Calculated properties

When Cr$_9$Si$_2$O$_{15}$(CH$_3$)$_2$(BO$_3$) (P$\bar{1}$) is calculated with r²SCAN+U+rVV10, the average volume per atom is 10.3 Å3/atom.
When VSiO9P2 (P4/ncc) is measured, the volume is 12.02 Å³/atom (diffraction). We ran r²SCAN+U on VSiO$_9$P$_2$ (P4/ncc) and found that its average volume per atom is 12.0 Å3/atom.
We ran r²SCAN+rVV10 on CdBe$_4$Ta$_2$Hf$_{10}$Si$_8$Te$_4$ (C2/m) and found that its ΔH$_f$ is -0.72 eV atom⁻¹.
We ran r²SCAN+U on Ti$_2$Al$_6$Mg$_6$SrO$_{20}$ (R$\bar{3}$) and found that its magnetic moment is 0.00 μB per atom.
When La2Ni3PdSb4 (P-4m2) is calculated with DFT (r2SCAN), the average volume per atom is 20.9 Å3/atom.
We ran r²SCAN+rVV10 on BeAs$_2$O$_6$ (C2/c) and found that its CB to CB+1 separation ΔE at the CBM k-point is 0.85 eV, its smallest energy separation to the next band among states near the valence band maximum is 0.14 eV, its effective hole mass m$_h$* along the direction of smallest mass is 1.64 m0, its hole effective mass in the heaviest direction is 16.83 m0, its magnitude of the exchange splitting of the valence band edge is 0.00 eV and its VB1–VB2 splitting at the VBM is 0.41 eV.
When a (001) slab of CdHg$_2$MgTe$_4$ (I$\bar{4}$2m) is calculated with r²SCAN+rVV10, the surface formation energy is 0.23 J/m².
We ran DFT (r2SCAN) on NiFeTa$_2$Ge$_2$ (P2$_1$/m) and found that its average volume per atom is 14.2 Å3/atom.
When a (110) slab of Al$_{32}$AsP$_{31}$ (P$\bar{4}$3m) is calculated with DFT (r2SCAN), the surface formation energy is 1.03 J/m².
We ran DFT-PBEsol on a (01$\bar{1}$2) slab of palmierite-type Nb$_2$Ba$_3$O$_8$ and found that its surface formation energy is 0.59 J/m².
Experimentally, CuYTe2 (low-temperature trigonal, P-3m1) has a band gap of 0.6 eV (ceramic). We ran HSE06+D3 on CuYTe$_2$ (R3m) and found that its calculated smallest valence-to-conduction band separation at the same k-point is 1.75 eV, its calculated E$_g$^SOC is 0.43 eV, its volumetric mass density is 6.14 g/cc and its signed distance to the hull of all other phases (positive above) is 52 meV per atom.
We ran r²SCAN+rVV10 on a (10$\bar{1}$0) slab of KXe$_{34}$Cl (P$\bar{6}$m2) and found that its surface formation energy is 0.08 J/m².
When Al$_4$CuFe$_3$ (P4/mmm) is calculated with DFT (r2SCAN), the rigidity modulus is 86 GPa and the E is 214 GPa.
As measured, Al2O3 (R-3c) has a cohesive energy of 731 kcal/mol (corundum). We ran diffusion Monte Carlo on cohesion (with LDA's fixed nodes) on sapphire (alumina) and found that its DMC atomization energy per atom is 6.46 eV atom⁻¹.
When La4Mg3W3O18 (P-1) is calculated with hybrid DFT (HSE06), the calculated smallest valence-to-conduction band separation at the same k-point is 4.41 eV, the calculated E$_g$^SOC is 4.37 eV, the volumetric mass density is 6.71 g/cc and the signed distance to the hull of all other phases (positive above) is 33 meV per atom.
We ran DFT (r2SCAN) on GaBe$_2$Si$_2$N$_5$ (Cc) and found that its bulk modulus K is 224 GPa.
When Nb$_6$YKCl$_{18}$ (R3) is calculated with G0W0 with spin-orbit coupling, the calculated band gap E$_g$ is 2.20 eV.
We ran r²SCAN+rVV10 on InTa$_8$Te (P4/mmm) and found that its magnetic moment is 0.00 μB per atom.
When VLuO$_3$ perovskite is calculated with DFT (r2SCAN), the bulk modulus K is 205 GPa.
When Mg$_3$AsN (Pnma) is calculated with DFT (r2SCAN), the volumetric mass density is 3.63 g/cc, the signed distance to the hull of all other phases (positive above) is -35 meV per atom and the cohesive energy of the solid is 3.46 eV atom⁻¹.
When Ga$_8$Pd$_3$Tb$_3$ (Immm) is calculated with DFT (r2SCAN), the rigidity modulus is 59 GPa and the E is 149 GPa.
We ran r²SCAN+rVV10 on CrMg$_4$O$_4$N (I4/mmm) and found that its calculated band gap E$_g$ is 1.07 eV.
We ran r²SCAN+rVV10 on LiMoSe2 (P-1) and found that its rigidity modulus is 47 GPa and its E is 117 GPa.
When Mn$_3$Ni$_{10}$O$_{16}$ (C2/m) is calculated with r²SCAN+U, the volumetric mass density is 5.83 g/cc and the signed distance to the hull of all other phases (positive above) is 24 meV per atom.